Computed values

Crystal & Symmetry & System & Method & Volume [Å³ per atom] & experimental value \\
\hline
rhombohedral Pb4 S1 Se1 Te2 & R3m, rhombohedral & - & GFN1-xTB (tight binding) & 27.2 & - \\
EuAuIn4Ga & Pnma & - & PBE+U & 25.3 & - \\
Ta3NbC4 & Pmm2 & +0.5% uniaxial strain along [001] & PET-MAD-S 1.6 (machine-learned potential) & 11.6 & - \\
CuC5N3H4S & P21 & -1% biaxial strain in the (001) plane & PBE+D3(BJ) & 11.3 & unstrained CuC5N3H4S (P21): volume = 12.08 Å³/atom (293 K, diffraction) \\
orthorhombic Al1 As1 Ga1 Sb1 & Pmm2, orthorhombic & - & optB88-vdW & 27.0 & - \\
Ga4PAs3 & Pc & - & MACE-MPA-0 (machine-learned potential) & 22.9 & - \\
tetragonal Al1 Cu1 Te2 & I-42d, tetragonal & +1.2% [110] uniaxial strain & GGA-PBE & 28.2 & - \\
rhombohedral Mo1 Se1 Te1 & R3m, rhombohedral & - & PET-OMat-S+D3(BJ) (machine-learned potential) & 21.8 & - \\
tetragonal In1 N4 Sc2 Y1 & P4mm, tetragonal & under 2.5 GPa pressure & GGA-PBE & 12.6 & - \\
TiO2-II & Pbcn & +3% biaxial strain in the (010) plane & GFN1-xTB (tight binding) & 9.5 & unstrained TiO2 (P42/mnm): volume = 10.38 Å³/atom (diffraction) \\
trigonal Co1 Fe1 Pd1 & P-3m1, trigonal & - & MACE-MPA-0 (machine-learned potential) & 13.0 & - \\
rhombohedral Al1 Cu1 & R-3m, rhombohedral & -1.2% [0001] uniaxial strain & PET-OMat-S (machine-learned potential) & 13.5 & unstrained Al1 Cu1 (C2/m): volume = 14.03 Å³/atom (diffraction) \\